{"formula": "antiperovskite Sr3NSb", "case": "under biaxial strain of -1% in the (001) plane", "xc": "DFT-PBEsol", "V/N [A^3/atom]": 26.6}
{"formula": "intermetallic LaMg3", "sg": "P6_3/mmc, #194", "xc": "DFT-PBEsol", "density of electronic states g(E) within roughly 0.2 eV on either side of the Fermi level [states/eV per atom]": 0.942}
{"formula": "intermetallic BaMn2Sn2", "sg": "I4/mmm, #139", "case": "+2.25% shear, axes [100] and [001]", "xc": "MACE-MPA-0 (machine-learned potential)", "remark": "without LO-TO splitting", "highest optical phonon frequency at Γ [cm^-1]": 168}
{"formula": "W4AlGe", "sg": "I422", "xc": "DFT-PBEsol", "enthalpy of formation [eV/atom]": 0.18}
{"formula": "intermetallic Ca2Pd", "sg": "I4/mcm, #140", "xc": "PET-OMat-S (machine-learned potential)", "lowest zone-center optical phonon frequency (negative if imaginary) [cm^-1]": 50.84}
{"formula": "intermetallic SrZn2Al2", "sg": "Fmmm, #69", "xc": "AM05", "V/N [A^3/atom]": 20.0}
{"formula": "thallium strontium tin telluride Tl2SrSnTe4", "sg": "I-42m, #121", "xc": "DFT-PBEsol", "elastic stiffness constant C44 [GPa]": 3.50, "isotropic Poisson ratio (VRH)": 0.380, "vL (polycrystal) [km s⁻¹]": 2.134, "transverse wave speed cT in a polycrystalline solid [km s⁻¹]": 0.939, "Debye temperature ΘD from the average sound velocity [K]": 98.91}
{"formula": "Sb2S2Se", "sg": "R-3m", "xc": "r²SCAN+D3(BJ)", "conduction-band effective mass [m_0]": 0.20}
{"formula": "MgCdSeTe", "sg": "R3m, #160", "case": "under 2 GPa pressure", "xc": "MS0", "V/N [A^3/atom]": 29.4}
{"formula": "HfGe", "sg": "Fm-3m", "xc": "DFT-HSE06", "density of electronic states g(E) within roughly 0.4 eV on either side of the Fermi level [states/eV per atom]": 0.193}
{"formula": "YPdRhGe2", "sg": "I-4m2", "xc": "DFT-r2SCAN", "V/N [A^3/atom]": 17.7}
{"formula": "intermetallic Rh2Ni3", "sg": "I4/mmm, #139", "xc": "r²SCAN+rVV10", "density of electronic states g(E) within roughly 0.2 eV on either side of the Fermi level [states/eV per atom]": 0.951, "spin polarization ratio near the Fermi energy [%]": -57.07, "largest atomic spin magnetic moment [μB]": 0.938}
{"formula": "intermetallic Co2NiIn2", "sg": "R3m, #160", "xc": "PET-OMat-S (machine-learned potential)", "bulk modulus B [GPa]": 115}
{"formula": "TiSTe", "sg": "P-6m2, #187", "case": "under 6 GPa pressure", "xc": "r²SCAN+D3(BJ)", "density of electronic states g(E) within roughly 0.2 eV on either side of the Fermi level [states/eV per atom]": 0.697, "spin polarization ratio near the Fermi energy [%]": 29.26, "largest atomic spin magnetic moment [μB]": 0.167}
{"formula": "MgCd3SeTe2S", "sg": "Pm", "xc": "DFT-r2SCAN", "lowest zone-center optical phonon frequency (negative if imaginary) [cm^-1]": 30.25}
{"formula": "LiNbO3-type MgTiO3", "sg": "R3c", "xc": "DFT (LDA)", "directionally averaged hole effective mass (harmonic mean) [m_0]": 1.838}
{"formula": "potassium sodium cadmium oxide KNaCdO2", "sg": "C2/m, #12", "case": "lattice fixed to that of RbNaCdO2", "xc": "DFT-r2SCAN", "remark": "without LO-TO splitting", "highest optical phonon frequency at Γ [cm^-1]": 480}
{"formula": "rubidium aluminum oxide RbAlO2", "sg": "I-42d, #122", "xc": "DFT-r2SCAN", "average high-frequency dielectric constant": 2.708, "directionally averaged long-wavelength refractive index": 1.646, "birefringence Δn (ne − no)": -0.007}
{"formula": "GeSSe", "sg": "I2_12_12_1, #24", "xc": "DFT-HSE06", "enthalpy of formation [eV/atom]": -0.34}
{"formula": "HfMoCo4", "sg": "F-43m", "xc": "DFT-PBEsol", "bulk modulus B [GPa]": 253}
{"formula": "intermetallic Y2RuMg", "sg": "P4/mmm, #123", "xc": "MACE-MPA-0 (machine-learned potential)", "enthalpy of formation [eV/atom]": -0.28}
{"formula": "1T-PdS2", "sg": "P-3m1, #164", "xc": "HSE06+D3(BJ)", "remark": "without LO-TO splitting", "highest optical phonon frequency at Γ [cm^-1]": 357, "experiment": "PdS2 (Pbca): highest zone-centre phonon 482 cm⁻¹ (film, 10 nm, polarized Raman)"}
{"formula": "SrCaIr4Ge4", "sg": "Cmmm", "xc": "DFT-PBEsol", "density of electronic states g(E) within roughly 0.2 eV on either side of the Fermi level [states/eV per atom]": 0.275}
{"formula": "HfNiC", "sg": "P-62m", "xc": "PBEsol+DMFT", "maximum dynamically screened moment of a d shell in the paramagnetic state [μB]": 0.038, "max. d-shell μ_inst [μB]": 1.044, "quasiparticle mass enhancement": 1.133}